Computed values

With r²SCAN+rVV10, we obtain for F4RbTi [P4/mmm, #123] a net magnetization of 0.00 μB/atom.

With PBEsol+DMFT at 600 K with a fixed double counting, paramagnetic, we obtain for Mn4Si [I4/m] (double counting: fixed, kelvin: 600) a charge gap of the paramagnetic DMFT solution of 0.0 eV, a DMFT long-time local moment along one axis in the paramagnetic state, maximum over sites of 2.7 μ_B and a largest equal-time local moment along one axis in DMFT of 3.14 μ_B.

Calculations on B2LuO6Sc [P-31c, #163] with DFT-PBE yield an average volume per atom of 10.9 Å³ per atom.

Calculations on Cs2CuSb [Cmcm, #63] with DFT-r2SCAN yield an E_f of -0.41 eV atom⁻¹.

Calculations on AuBrTe [P21/c, #14] with r²SCAN+D4 yield an average volume per atom of 29.4 Å³ per atom.

Calculations on CsMo3Se3 [P63/m] with derived from a Pourbaix diagram (r²SCAN, with tabulated energies of ions and oxides) yield a maximum Pourbaix decomposition energy per Mo atom at pH 0 from −0.2 to 0.2 V of 1.01 eV.

Calculations on Br6Na2Zr [P21/c, #14] with G₀W₀@r²SCAN, before the exciton yield a calculated E_g (G0W0, no excitonic correction) of 5.14 eV.

With r²SCAN+rVV10, we obtain for Br2CdI2Pb [C2/m, #12] an E_f of -0.86 eV atom⁻¹.

Calculations on Cs2PbTl2 [I4/m, #87] with DFT-PBE yield an average volume per atom of 52.4 Å³ per atom.

Calculations on I6Nb2Se [P-1, #2] with r²SCAN+rVV10 yield a D_calc of 5.32 g/cm^3, a formation energy ΔE_cp relative to the most competing phases of 22 meV per atom and a cohesive energy of the solid of 3.41 eV atom⁻¹.

Calculations on RbS3Ta [P63mc, #186] with DFT-HSE06 yield a calculated band-gap energy of 0.81 eV.

Calculations on MgIn2Te4 [I-42m] with r²SCAN+rVV10 yield an E_exf of 15.1 meV Å⁻².

With DFT-r2SCAN, we obtain for B2BeO4 [Pc, #7] a D_calc of 3.20 g/cm^3 and a cohesive energy of the solid of 6.60 eV atom⁻¹.

With DFT-r2SCAN, we obtain for La2MgO6Zr [C2/m, #12] an average volume per atom of 13.2 Å³ per atom.

With vdW-DF-cx, we obtain for ZnPtO3 [R3c] a D_calc of 9.66 g/cm^3 and a formation energy ΔE_cp relative to the most competing phases of 47 meV per atom.

Calculations on Ca2V3O7 [P1] with r²SCAN+U yield an E_f of -2.70 eV atom⁻¹.

With DFT-HSE06, we obtain for C2MnN2 [P-43m, #215] a calculated smallest valence-to-conduction band separation at the same k-point of 5.14 eV.

With DFT-r2SCAN, we obtain for Ca5CdSi2 [I4/mcm, #140] an E_f of -0.47 eV atom⁻¹.

Calculations on Cr3HfMgN5 [P-1, #2] with DFT-r2SCAN yield an E_f of -1.19 eV atom⁻¹.

Calculations on AuBiCs2 [Cmme, #67] with DFT-HSE06 yield a calculated band-gap energy of 1.44 eV.

Calculations on Be2La2MnO7 [P21212, #18] with r²SCAN+U (remark: the magnetic order is undecided) yield a net magnetization of 0.25 μB/atom.

With DFT-PBE, we obtain for Lu2RuZn [Fm-3m, #225] a D_calc of 10.88 g/cm^3, a formation energy ΔE_cp relative to the most competing phases of -11 meV per atom, a cohesive energy of the solid of 4.44 eV atom⁻¹ and a DOS at the Fermi level of 0.64 per eV per atom.

With DFT-r2SCAN, we obtain for Mo2MnRu4Sn [P4/mmm] an average volume per atom of 14.9 Å³ per atom.

Calculations on As4K2Mn5 [P-4m2, #115] with DFT-r2SCAN yield a calculated smallest valence-to-conduction band separation at the same k-point of 0.91 eV.